crystal & space group & system & measured & functional & remark & result \\
\hline
orthorhombic Nb2HfC3 & Immm & - & - & GGA-PBEsol & - & formation energy -0.8 eV per atom \\
monoclinic CaAs2 & P21/m & - & - & r²SCAN & - & volume 23 Å³ per atom \\
LaInO3 & Imma & - & LaInO3 (Pnma): volume = 13.97 Å³/atom (295 K, diffraction) & rSCAN & - & volume 14 Å³ per atom \\
AgLi2LaP2 & P-3m1 & - & - & evGW@r²SCAN & - & computed smallest direct gap 0.780 eV \\
cubic TiRhAs & F-43m & [111] axis strained uniaxially by +1% & unstrained TiRhAs (Pnma): volume = 14.88 Å³/atom (diffraction) & LAK & - & volume 17 Å³ per atom \\
ZnSnO3 & R32 & - & - & GGA-PBEsol & - & elastic constant C13 110.7 GPa; elastic constant C33 248.0 GPa; elastic constant C44 52.55 GPa; Poisson's ratio (Hill average) 0.352; longitudinal speed of sound in a polycrystal 6.023 km/s; transverse speed of sound in a polycrystal 2.880 km/s \\
tetragonal Sr2CaMg3 & P4/mmm & - & - & SevenNet-0 (machine-learned potential) & - & lowest optical phonon at the zone centre (negative if imaginary) 58.73 cm⁻¹ \\
EuAgSeF & P4/nmm & +3% uniaxial strain along [110] & unstrained EuAgSeF (P4/nmm): band gap = 2.11 eV (powder, diffuse reflectance spectroscopy) & r²SCAN & - & computed band gap 0.0 eV \\
Au2In7Sn & P1 & - & - & r²SCAN+SOC & doubtful: it includes the strain energy of another functional's geometry & formation energy -0.2 eV per atom \\
trigonal Pt3CuAl2 & P3m1 & +3.6% equibiaxial strain in (0001) & - & HSE & without LO-TO splitting & highest zone-center phonon 379 cm⁻¹ \\
AlAsO4 & I-4 & - & - & DD-r²SCANH & - & computed smallest direct gap 9.394 eV \\
BaCaS2 & R-3m & - & - & HSE & - & volume 28 Å³ per atom \\
tetragonal RbO4Cl & I-42m & in the KO4Cl lattice & - & GGA-PBEsol & - & computed smallest direct gap 6.108 eV \\
TaPd3 & P63/mmc & - & - & GGA-PBEsol & - & resistivity from phonons at 300 K (in the basal plane) 20.66 μΩ cm; resistivity from phonons at 300 K (along c) 31.92 μΩ cm; electron-phonon coupling constant λ 0.310; electrons' mean free path at 300 K 10.29 nm \\
rhombohedral HfSeH2 & R-3m & -3% equibiaxial strain in (0001) & - & r²SCAN+D3(BJ) & - & energy relative to the unstrained cell 19.70 meV/atom; mean in-plane stress, positive in tension -8.768 GPa \\
hexagonal AlSb & P63/mmc & +2% equibiaxial strain in (0001) & unstrained AlSb (F-43m): volume = 28.86 Å³/atom (diffraction) & HSE & - & volume 23 Å³ per atom \\
NaCsSeO4 & I-4 & - & - & MS-B86bl & doubtful & hole mass (harmonic mean over directions) 8.018 m_e \\
orthorhombic WPd2 & Immm & +1% equibiaxial strain in (001) & - & HSEsol & - & density of states within about 0.2 eV of the Fermi level 0.406 states/eV per atom; mean Fermi velocity 6.767 10⁵ m/s; energy relative to the unstrained cell 5.029 meV/atom; mean in-plane stress, positive in tension 5.477 GPa \\
tetragonal PbO2 & I41/amd & -1.5% equibiaxial strain in (100) & - & PET-MAD-S 1.6 (machine-learned potential) & - & energy relative to the unstrained cell 4.688 meV/atom; mean in-plane stress, positive in tension -3.280 GPa \\
FrCs2I3Cl6 & C2/m & - & - & GGA-PBEsol & - & mean electronic relative permittivity 3.563; long-wavelength refractive index (mean over directions) 1.888 \\
δ-TaNO & - & - & - & PBEsol on HSE06 bands with spin–orbit coupling & - & electron mobility at 300 K (mean over directions) 172.2 cm²/(V s); electron mobility at 300 K (in the basal plane) 232.8 cm²/(V s); electron mobility at 300 K (along c) 51.16 cm²/(V s); electron mobility at 300 K (in the strained plane, on average) 232.8 cm²/(V s); electron mobility at 300 K (normal to the strained plane) 51.16 cm²/(V s); hole mobility at 300 K (mean over directions) 105.1 cm²/(V s) \\
rhombohedral Pb5C2Ge3 & R3m & under 4 GPa & - & r²SCAN & - & volume 25 Å³ per atom \\
tetragonal Sc3FeRh2 & P4/mmm & - & - & r²SCAN & - & density of states within about 0.2 eV of the Fermi level 0.692 states/eV per atom; spin polarisation near the Fermi level -45.66 %; largest spin moment on one atom 2.517 μB \\
monoclinic CaNi2B2 & C2/c & - & - & GGA-PBEsol & - & volume 12 Å³ per atom \\
InAl2GaPSb3 & Cm & - & - & HSE & - & electron effective mass 0.16 electron masses \\
YNbO4 & P2/c & - & - & SOGGA & doubtful: it includes the strain energy of another functional's geometry & formation energy -3.2 eV per atom \\
Zn2SnSiAs3P & P1 & - & - & SevenNet-l3i5 (machine-learned potential) & without LO-TO splitting & highest zone-center phonon 410 cm⁻¹ \\
tetragonal CaZn4S5 & I-4m2 & - & - & PET-OMAD-S (machine-learned potential) & - & volume 21 Å³ per atom \\
RuSn2 & I4/mcm & -1% biaxial strain in the (110) plane & - & r²SCAN & - & lowest optical phonon at the zone centre (negative if imaginary) 69.43 cm⁻¹ \\
tetragonal NaTlS & P4/nmm & - & - & LDA & - & computed smallest direct gap 1.025 eV \\
Al5P2As2Bi & R3m & - & - & optB88-vdW & - & shear modulus (Hill average) 36.77 GPa; Young's modulus (Hill average) 92.48 GPa; elastic constant C11 117.8 GPa; elastic constant C12 39.30 GPa; elastic constant C13 31.36 GPa; elastic constant C33 132.7 GPa \\
tetragonal CdHgTe2 & I-42d & - & - & r²SCAN & without LO-TO splitting & highest zone-center phonon 148 cm⁻¹ \\